Q: What does PET-OMAD-S (machine-learned potential) give for PbFCl-type BaFI?
A: The elastic constant C44 is 17.99 GPa, the Poisson's ratio (Hill average) is 0.310, the longitudinal speed of sound in a polycrystal is 2.873 km/s, the transverse speed of sound in a polycrystal is 1.508 km/s and the elastic Debye temperature is 165.4 K.
Experiment gives it a C44 of 19.2 GPa (sound velocities).

Task: estimate the r2SCAN result for CSiTaW in P3m1 (remark: without LO-TO splitting).
Answer: highest zone-center phonon 640 cm⁻¹

Task: estimate the WC result for GeNNaO in R3m (remark: without LO-TO splitting).
Answer: highest zone-center phonon 1023 cm⁻¹

Q: What does rigid-ion Morse (force field) give for rock-salt ZnO in Fm-3m (at 6 GPa)?
A: The volume is 8.8 Å³ per atom.
Experimentally, ZnO (P63mc) at ambient pressure has a volume of 11.90 Å³/atom (293 K, diffraction).

Q: What does PET-OMAD-S+D3(BJ) (machine-learned potential) give for antiperovskite Sr3NSb in Pm-3m (+2.4% biaxial strain in the (111) plane, other dimensions held)?
A: The energy relative to the unstrained cell is 11.62 meV/atom and the mean in-plane stress, positive in tension is 2.840 GPa.

Q: What does PET-OMat-S (machine-learned potential) give for Ca2ClP in R-3m?
A: The elastic constant C44 is 15.28 GPa, the Poisson's ratio (Hill average) is 0.255, the longitudinal speed of sound in a polycrystal is 5.072 km/s, the transverse speed of sound in a polycrystal is 2.907 km/s and the elastic Debye temperature is 325.2 K.

Q: What does GLLB-SC give for rock-salt SrTe in Fm-3m (+0.8% biaxial strain in the (001) plane)?
A: The calculated smallest direct gap is 4.083 eV.
Measurements on unstrained SrTe (Fm-3m) find a smallest direct gap of 3.6 eV (optical spectroscopy).

Q: What does PET-OMat-S (machine-learned potential) give for quartz (silica) in P3221?
A: The lowest optical phonon at the zone centre (negative if imaginary) is 120.4 cm⁻¹, the mean lattice thermal conductivity at 300 K is 5.615 W/(m K), the lattice thermal conductivity across the c axis at 300 K is 4.445 W/(m K), the lattice thermal conductivity along the c axis at 300 K is 7.956 W/(m K) and the mean lattice thermal conductivity at 300 K with a single isotope of each element is 5.628 W/(m K).
Measurements on it find a thermal conductivity of 7.7 W/(m K) (α-quartz, 295 K), a thermal conductivity of 7.44 W/(m K) (quartz, single crystal, in the basal plane, 255.4 K) and a thermal conductivity of 10.7 W/(m K) (α-quartz, single crystal, along c, 323 K).

Task: estimate the PBEsol result for FeTi2 in I4/mcm (on the lattice of Zr2Fe).
Answer: density of states within about 0.2 eV of the Fermi level 1.476 states/eV per atom

Q: What does PET-OMAD-S (machine-learned potential) give for Y2HfB6 in R-3m?
A: The bulk modulus is 180 GPa.

Task: estimate the GW (G0W0@PBE) result for CdLiP in F-43m (on the lattice of LiZnP).
Answer: calculated smallest direct gap 1.972 eV
In the lab, unstrained CdLiP (half-Heusler, F-43m) shows a band gap of 1.3 eV.

Task: estimate the PBEsol result for GaAlN2 in P3m1 (+1.2% biaxial strain in the (0001) plane).
Answer: volume 11.1 Å³ per atom

Q: What does PET-OMAD-S (machine-learned potential) give for geikielite (magnesium titanate) in R-3 (at 2.5 GPa)?
A: The elastic constant C44 is 86.07 GPa, the Poisson's ratio (Hill average) is 0.285, the longitudinal speed of sound in a polycrystal is 8.685 km/s, the transverse speed of sound in a polycrystal is 4.759 km/s and the elastic Debye temperature is 732.1 K.
When MgTiO3 (R-3) at ambient pressure is measured, the Debye temperature is 687 K (from elastic constants, from the density and sound velocities measured by Liebermann). When MgTiO3 (ilmenite structure, R-3) at ambient pressure is measured, the longitudinal speed of sound is 8.38 km/s (polycrystal) and the transverse speed of sound is 4.49 km/s (polycrystal).

Q: What does PET-MAD-S 1.6 (machine-learned potential) give for CaCu5-type LaCu5 in P6/mmm?
A: The volume is 15.2 Å³ per atom.

Q: What does LDA give for Al4AsP3 in P-4m2?
A: The calculated smallest direct gap is 1.437 eV.

Q: What does PBE+D3(BJ) give for GaBP2 in R3m?
A: The volume is 15.6 Å³ per atom.

Task: estimate the PET-OMAD-S (machine-learned potential) result for AlN3ScY in P3m1.
Answer: shear modulus (Hill average) 117.0 GPa, Young's modulus (Hill average) 292.9 GPa, elastic constant C11 361.4 GPa, elastic constant C12 129.4 GPa, elastic constant C13 92.35 GPa and elastic constant C33 416.0 GPa

Task: estimate the GFN1-xTB (tight binding) result for cubic indium phosphide in F-43m (-2% biaxial strain in the (110) plane).
Answer: volume 26.1 Å³ per atom
In the lab, unstrained InP (F-43m) shows a volume of 25.27 Å³/atom (diffraction).

Q: What does PBEsol give for BaCd3F8 in Pm-3m?
A: The bulk modulus is 93 GPa.

Task: estimate the PBEsol result for cubic K3Sb in Fm-3m.
Answer: bulk modulus 15 GPa

Task: estimate the r2SCAN result for zincblende aluminum phosphide in F-43m (+1% biaxial strain in the (001) plane).
Answer: hole mass (harmonic mean over directions) 0.360 m_e, energy relative to the unstrained cell 1.728 meV/atom and mean in-plane stress, positive in tension 1.353 GPa

Q: What does PBEsol give for B2 RuTi in Pm-3m?
A: The electron-phonon coupling constant λ is 0.140 and the electrons' mean free path at 300 K is 34.14 nm.

Task: estimate the HSE06@PBE result for rock-salt BaSe in Fm-3m.
Answer: calculated band gap 2.69 eV
Measurements on it find a band gap of 3.42 eV (NaCl type, single crystal, 2 K, indirect, X conduction band to Gamma valence band).

Q: What does r2SCAN give for CHfNNb in P3m1?
A: The density of states within about 0.2 eV of the Fermi level is 0.149 states/eV per atom, the Drude plasma energy (mean over directions) is 3.121 eV, the Drude plasma energy (in the basal plane) is 2.648 eV, the Drude plasma energy (along c) is 3.898 eV, the resistivity times mean free path, ρλ (mean over directions) is 30.23 10⁻¹⁶ Ω m² and the resistivity times mean free path, ρλ (in the basal plane) is 42.56 10⁻¹⁶ Ω m².